Computed values

compound	symmetry	case	method	remark	result	experiment
orthorhombic Bi2S3	-	-	r²SCAN+D3	-	highest zone-center phonon frequency with LO-TO splitting 306 cm⁻¹	-
zinc-blende BP	F-43m	-	PET-MAD, Reuss's bound at 300 K, on a structure that the potential relaxed and DFT didn't	-	B0 165 GPa	bulk modulus 173 GPa
spinel CdSc2S4	-	-	RPBE	-	ΔEf -1.5 eV/atom	-
rock-salt ZrC	-	-	PBEsol, at 300 K with vibrations, on the crystal relaxed again in that	-	volume per atom 13 Å³ per atom	volume 12.98 Å³/atom (298 K, diffraction)
Ba3Tb2P4S16	Pbcn	on the r2SCAN structure	r²SCANh	4f levels left out	calculated direct band gap 3.37 eV	-
alunite (KAl3(SO4)2(OH)6)	-	-	r²SCAN0	-	lattice constant a 6.952 Å; c-axis length 17.198 Å	a = 6.97 Å (alunite)
Ba3ThSe7	Imm2	-	LAK	-	volume per atom 33 Å³ per atom	-
K2CuIn3Se6	C2/c	on the r2SCAN+rVV10 structure	B3LYP	-	calculated bandgap energy 2.1 eV	-
Rh2O3	R-3c	-	AM05	-	volume per atom 10 Å³ per atom	-
α-Mg3Bi2	P-3m1	-	vdW-DF-cx	-	calculated bandgap energy 0.0 eV	Mg3Bi2 (amorphous): optical gap 0.42 eV (film, annealed at 200 K, 40.4 at.% Bi, optical absorption)
AlB2-type ScB2	P6/mmm	-	RPBE	-	B0 182 GPa	bulk modulus 196 GPa (powder, high-pressure X-ray diffraction)
Ag3PO4	P-43n	on the r2SCAN structure	LC-ωPBE	-	calculated bandgap energy 7.3 eV	-
trigonal Te	-	-	HSE06 hybrid DFT	-	lattice constant a 4.616 Å; c-axis length 5.818 Å	a = 4.457, c = 5.927 Å (hexagonal)
RbSn2Br5	I4/mcm	-	optB86b-vdW	-	volume per atom 32 Å³ per atom	-
K3SmGa3B12S12I	P6322	on the r2SCAN structure	G₀W₀@HSE06	4f levels left out	calculated direct band gap 4.47 eV	optical gap 2.35 eV (diffuse reflectance)
Cr7C3	Pnma	-	HSE06 hybrid DFT	-	total magnetic moment per atom 0.4 μB/atom	-